| compound | space group | system | method | remark | result | measured |
|---|---|---|---|---|---|---|
| LaYAl2O6 | Imm2 | +0.5% biaxial strain in the (001) plane | PBE | - | longest distance from O to its first shell of neighbours 1.959 Å; strain normal to the (001) plane -0.271 % | - |
| Ta3Cr2Ga6 | Pmmn | - | PBE | - | volume 15.3 Å³ per atom | - |
| 21R-SiC | - | +0.5% uniaxial strain along [0001] | MACE-MPA-0 (machine-learned potential) | - | energy relative to the unstrained cell 0.425 meV/atom; uniaxial stress, positive in tension 2.571 GPa | - |
| In₂O | Pn3̄m, no. 224 | at 2 GPa | LDA | - | density of states within about 0.2 eV of the Fermi level 0.504 states/eV per atom | - |
| ordered In₀.₅Ga₀.₅N | P3m1, no. 156 | - | PBEsol | without LO-TO splitting | highest zone-center phonon 646 cm⁻¹ | - |
| Au₂In₆Bi | P3̄m1, no. 164 | - | SevenNet-0 (machine-learned potential) | - | elastic constant C44 5.79 GPa; Poisson's ratio (Hill average) 0.425; longitudinal speed of sound in a polycrystal 2.323 km/s; transverse speed of sound in a polycrystal 0.839 km/s; elastic Debye temperature 93.56 K | - |
| Ca2WN2 | C2/m | +3% biaxial strain in the (100) plane, other dimensions held | PBE | - | density of states within about 0.2 eV of the Fermi level 0.426 states/eV per atom; energy relative to the unstrained cell 15.76 meV/atom; mean in-plane stress, positive in tension 4.812 GPa | - |
| Pb₂HfSnO₆ | P4/m, no. 83 | -1.5% biaxial strain in the (001) plane | PBEsol | - | lattice constant a 5.631 Å; lattice constant c 4.209 Å; density 10.05 g/cm³; mean distance to the nearest neighbour 2.162 Å; shortest distance from O to its first shell of neighbours 2.023 Å; longest distance from O to its first shell of neighbours 2.104 Å | - |
| ordered Cd₀.₅Zn₀.₅SiO₃ | R3, no. 146 | - | PBEsol | - | volume 9.8 Å³ per atom | - |
| PtS₂ | P3̄m1, no. 164 | - | PBE+D3(BJ) | without LO-TO splitting | highest zone-center phonon 331 cm⁻¹ | PtS2 (P-3m1): highest zone-centre phonon 343 cm⁻¹ (film, Raman) |
| ordered Ga₀.₅Sc₀.₅N | P3m1, no. 156 | - | SevenNet-0+D3(BJ) (machine-learned potential) | - | formation energy -1.13 eV per atom | - |
| AsP | - | sheet, +1.5% biaxial strain in its plane | PBEsol | - | mean distance to the nearest neighbour 2.303 Å; height between the outermost atoms 2.376 Å; shortest distance from P to its first shell of neighbours 2.206 Å; longest distance from P to its first shell of neighbours 2.396 Å | - |
| Nb3WC2 | Cm | +1% uniaxial strain along [001] | PBEsol | - | volume 13.4 Å³ per atom | - |
| Ru₁₁Pt | Pmm2, no. 25 | - | PBE | - | density of states within about 0.4 eV of the Fermi level 0.908 states/eV per atom | - |
| TaTi₃Si₄ | Pmmm, no. 47 | - | PBE | - | density of states within about 0.2 eV of the Fermi level 0.622 states/eV per atom | - |
| MgCo₄O₅ | I4̄, no. 82 | - | PBEsol | - | formation energy -1.09 eV per atom | - |